Computed values

rock-salt CrN [Fm-3m]; PBE0; spin contribution to the Cr magnetic moment 2.43 Bohr magnetons; vs experimental value: ordered moment = 2.4 μB (for Cr, in the orthorhombic phase below the Néel point, by neutron diffraction)
orthorhombic CrCl2 [Pnnm, no. 58]; vdW-DF2; spin contribution to the Cr magnetic moment 3.38 Bohr magnetons; vs experimental value: ordered moment = 3.86 μB (distorted rutile, for Cr)
CrOCl [Pmmn]; vdW-DF-cx; spin contribution to the Cr magnetic moment 2.34 Bohr magnetons
1T-CrTe2 [P-3m1, no. 164]; r2SCAN+rVV10; spin contribution to the Cr magnetic moment 2.96 Bohr magnetons
cubic Cr23C6 [Fm-3m, no. 225]; PBE; spin contribution to the Cr magnetic moment 0.00 Bohr magnetons
Cr2GeC MAX phase [P63/mmc, no. 194]; rev-vdW-DF2; spin contribution to the Cr magnetic moment 0.64 Bohr magnetons
rhombohedral CrBr3 [R-3, no. 148]; r2SCAN0; spin contribution to the Cr magnetic moment 2.93 Bohr magnetons; vs experimental value: ordered moment = 2.74 μB (rhombohedral layered, for Cr, 6 K, neutron powder diffraction)
orthorhombic MgCr2O4 [Cmcm, no. 63]; MS2; spin contribution to the Cr magnetic moment 2.29 Bohr magnetons; vs experimental value: MgCr2O4 (I41/amd): ordered moment = 1.63 μB (for Cr, neutron powder diffraction)
orthorhombic Cr7C3; vdW-DF-cx; spin contribution to the Cr magnetic moment 0.00 Bohr magnetons
Ca3Cr2Si3O12 [Ia-3d]; PBEsol; spin contribution to the Cr magnetic moment 2.36 Bohr magnetons
rutile CrO2; optB88-vdW; spin contribution to the Cr magnetic moment 1.74 Bohr magnetons
A15 Cr3Ir; BEEF-vdW; spin contribution to the Cr magnetic moment 1.34 Bohr magnetons
CrF3 [R-3c]; HSEsol; spin contribution to the Cr magnetic moment 2.39 Bohr magnetons; vs experimental value: ordered moment = 3 μB (for Cr, 4.2 K)
orthorhombic Cr3B4 [Immm, no. 71]; LDA; spin contribution to the Cr magnetic moment 0.00 Bohr magnetons
orthorhombic CrAs [Pnma, no. 62]; LAK; spin contribution to the Cr magnetic moment 2.92 Bohr magnetons; spin contribution to the As magnetic moment 0.00 Bohr magnetons; vs experimental value: ordered moment = 1.7 μB (MnP type, for Cr, double helical order)
PdCrO2 [R-3m]; r2SCAN+rVV10; spin contribution to the Cr magnetic moment 2.32 Bohr magnetons; vs experimental value: ordered moment = 2.2 μB (delafossite, single crystal, for Cr, 2 K, single-crystal neutron diffraction)
orthorhombic CrB; r2SCANh; spin contribution to the Cr magnetic moment 1.07 Bohr magnetons
Cr2O3 [R-3c]; PBE; spin contribution to the Cr magnetic moment 2.23 Bohr magnetons; vs experimental value: ordered moment = 2.8 μB (corundum, for Cr, neutron diffraction)
tetragonal Cr5Ge3 [I4/mcm, no. 140]; HSE06+D3; spin contribution to the Cr magnetic moment 3.43 Bohr magnetons
hexagonal Cr2GaC [P63/mmc, no. 194]; revPBE+D3; spin contribution to the Cr magnetic moment 0.54 Bohr magnetons
rhombohedral Sc3CrO6 [R-3, no. 148]; rVV10; spin contribution to the Cr magnetic moment 2.37 Bohr magnetons
cubic Cr [Im-3m, no. 229]; r2SCANh; spin contribution to the Cr magnetic moment 3.02 Bohr magnetons; vs experimental value: ordered moment = 0.6 μB (for Cr, bulk)
monoclinic CrP4 [C2/c, no. 15]; HSE06; spin contribution to the Cr magnetic moment 1.81 Bohr magnetons
Cr2N [P-31m]; r2SCAN+D4; spin contribution to the Cr magnetic moment 1.95 Bohr magnetons
AlB2-type CrB2 [P6/mmm, no. 191]; vdW-DF-cx; spin contribution to the Cr magnetic moment 1.13 Bohr magnetons; vs experimental value: ordered moment = 0.5 μB (hexagonal C32 (AlB2-type), single crystal, for Cr, neutron scattering)
orthorhombic CrSb2 [Pnnm, no. 58]; RPBE; spin contribution to the Cr magnetic moment 2.77 Bohr magnetons; vs experimental value: ordered moment = 1.9 μB (orthorhombic marcasite, for Cr, neutron diffraction)
HgCr2S4 [Fd-3m]; r2SCAN+D4; spin contribution to the Cr magnetic moment 2.78 Bohr magnetons; vs experimental value: ordered moment = 2.7 μB (for Cr, give or take 0.1, at 1.5 K, by neutron diffraction, on a powder)
CrS [C2/c]; optB88-vdW; spin contribution to the Cr magnetic moment 3.00 Bohr magnetons; vs experimental value: ordered moment = 3.4 μB (for Cr, 77 K)
K3Cr2P3S12 [P21/c]; r2SCAN+rVV10; spin contribution to the Cr magnetic moment 2.72 Bohr magnetons
CdCr2S4 thiospinel; vdW-DF2; spin contribution to the Cr magnetic moment 2.78 Bohr magnetons; vs experimental value: ordered moment = 3 μB (normal cubic spinel, single crystal, for Cr, 2 K, SQUID magnetometry)
orthorhombic SmCrO3; r2SCAN+rVV10 (remark: 4f moments left out); spin contribution to the Cr magnetic moment 2.32 Bohr magnetons
B20 CrSi; PBE; spin contribution to the Cr magnetic moment 0.29 Bohr magnetons